First-principles data

Sn₂PbSi in No. 187 (-3% uniaxial strain parallel to [0001]) was studied in HSE06, where its atomic volume equals 31.7 A^3/atom.
Within PET-OMAD-S (machine-learned potential), TaNb₂N₃ in No. 155 is found to have an atomic volume of 10.7 A^3/atom.
Within HISS, Mg₄NiRh in No. 65 (-1% (010) biaxial strain) is found to have a calculated band gap Eg of 0.00 eV.
In2Al3P5 in I-4m2 was studied in PET-OMAD-S (machine-learned potential), where its atomic volume equals 22.3 A^3/atom.
Within HSE06, HfAuMg₂ in No. 216 (remark: doubtful) is found to have a Fermi velocity averaged over the Fermi surface of 5.691 10⁵ m/s.
MgPtIn in No. 216 was studied in LDA, where its near-Fermi-level density of states (DOS, window half-width ≈ 0.4 eV) equals 0.432 states/eV per atom.
Within sX-LDA, Al₃BN₄ in No. 215 is found to have a calculated minimum direct band gap of 4.376 eV.
Within r2SCAN, BaCaZnAu2 in I-4m2 is found to have a ρ0λ along c of 16.41 10⁻¹⁶ Ω m².
CaSr₂As₂ in No. 164 was studied in r2SCAN, where its directional harmonic mean hole mass ⟨1/mh*⟩⁻¹ equals 0.341 m_e.
Within optB88-vdW, A15 V₃Au in No. 223 (with the lattice vectors of V₃Ga) is found to have a net magnetic moment μ of 0.09 Bohr magnetons per atom.
Within MACE-MPA-0 (machine-learned potential), GePb₃ in No. 122 is found to have an atomic volume of 37.2 A^3/atom.
WC-type molybdenum mononitride in No. 187 was studied in AM05, where its near-Fermi-level density of states (DOS, window half-width ≈ 0.2 eV) equals 0.523 states/eV per atom and its Fermi velocity averaged over the Fermi surface equals 6.519 10⁵ m/s.
strontium diazenide in No. 15 was studied in r2SCAN, where its near-Fermi-level density of states (DOS, window half-width ≈ 0.2 eV) equals 0.456 states/eV per atom.
ZnZr2Sn in I4/mmm (on the lattice of MgZr2Sn) was studied in PBEsol, where its in-plane ρλ product equals 11.73 10⁻¹⁶ Ω m² and its ρ0λ along c equals 22.73 10⁻¹⁶ Ω m².
Lu₄Cu₄O₄SSe₃ in No. 99 was studied in PBEsol (remark: without LO-TO splitting), where its top zone-centre optical mode equals 614 cm^-1.
TaNbCuAl3 in R3m (+2% uniaxial strain along [1-100], other dimensions held) was studied in r2SCAN, where its calculated band gap Eg equals 0.00 eV.
Within r2SCAN, NbPdAl in I4mm is found to have a crystallographic density Dx of 8.086 g/cc, a mean nearest-neighbour distance of 2.655 Å, a cell parameter a of 2.888 Å, a c-axis lattice parameter of 11.14 Å and a ⟨dNN⟩ (Al site, 12-fold coordination) of 2.759 Å.
Within SevenNet-l3i5 (machine-learned potential), YRu₂Ga₂B in No. 123 is found to have a stiffness matrix element C44 of 29.80 GPa, a νH of 0.343, a polycrystalline longitudinal sound velocity of 5.140 km/s, a vt (polycrystal) of 2.511 km/s and a Debye characteristic temperature from elastic data of 334.2 K.
Within TASK, Pb₄SSe₂Te in No. 12 (remark: doubtful) is found to have a directional harmonic mean hole mass ⟨1/mh*⟩⁻¹ of 0.172 m_e.
Within HSE06, SrAgPO₄ in No. 63 is found to have a calculated band gap Eg of 3.74 eV.
Within r2SCAN, InAl₅AsSb₅ in No. 156 (pressure: 3 GPa) is found to have a lowest zone-center optical phonon frequency (negative if imaginary) of 31.17 cm^-1.
La2Se2HF in P-6m2 was studied in r2SCAN, where its static dielectric constant κ equals 16.3.
ScZrSi₂Bi₂ in No. 99 was studied in HSE06, where its calculated band gap Eg equals 0.00 eV.
BiSb3S2Te4 in R3m was studied in HSE06+D3(BJ), where its calculated minimum direct band gap equals 0.731 eV and its directional harmonic mean hole mass ⟨1/mh*⟩⁻¹ equals 0.143 m_e.
Within HSE06, K3Na6As2P in Immm (+3% biaxial strain in the (010) plane, other dimensions held) is found to have a mean nearest-neighbour distance of 3.194 Å, a shortest K nearest-neighbour distance of 3.196 Å and a distance from K to its farthest first-shell neighbor of 3.260 Å.
Li₂SOH₂ in No. 31 was studied in MACE-MPA-0 (machine-learned potential), where its atomic volume equals 11.9 A^3/atom.
Within rSCAN, GaAl₆Sb₃As₄ in No. 12 is found to have a near-Fermi-level density of states (DOS, window half-width ≈ 0.4 eV) of 0.333 states/eV per atom.
Within WC, NiCu in No. 166 is found to have a near-Fermi-level density of states (DOS, window half-width ≈ 0.2 eV) of 1.117 states/eV per atom, a Fermi velocity averaged over the Fermi surface of 2.675 10⁵ m/s, a spin polarisation near the Fermi level of -59.46 % and a highest spin moment of any atom of 0.427 μB.
Measurements on AuZn (Pm-3m) find a formation enthalpy of -46.1 kJ/mol (298 K). B2 AuZn in No. 221 was studied in LDA, where its formation energy per atom equals -0.24 eV per atom.
Within rVV10, TaPt₅ in No. 65 is found to have a calculated band gap Eg of 0.00 eV.
Within PBEsol, TiGaSi in No. 63 is found to have a Debye characteristic temperature from elastic data of 548.3 K.
When YAlO3 (orthorhombic distorted perovskite (Pbnm), Pnma) at ambient pressure is measured, the electronic permittivity is 3.7 (single crystal, along c, 300 K, spectroscopic ellipsometry). When YAlO3 (orthorhombic, Pnma) at ambient pressure is measured, the refractive index is 1.938 (single crystal, at 589 nm, birefringent). yttrium orthoaluminate perovskite (pressure: 3 GPa) was studied in r2SCAN, where its lowest zone-center optical phonon frequency (negative if imaginary) equals 133.4 cm^-1, its one-third of the trace of the high-frequency dielectric tensor equals 3.847 and its directionally averaged long-wavelength refractive index equals 1.961.